a (100)-oriented CdZn2S3 surface (space group Imm2) (thickness t = 9.7 Å) was studied in DFT-r2SCAN, where its calculated band gap equals 2.5 eV.
alpha-LiNbWO6 was studied in sX-LDA, where its calculated band gap equals 3.7 eV.
a (11-20)-oriented Cd2Zn2S3Te surface (space group R3m) (thickness t = 8.1 Å) was studied in DFT-r2SCAN, where its calculated band gap equals 2.0 eV.
BaS3 (space group Aea2) was studied in DFT-HSE06, where its calculated band gap equals 2.2 eV. In the lab, BaS3 (P-421m) shows a band gap of 2.51 eV (nanostructure, diffuse reflectance).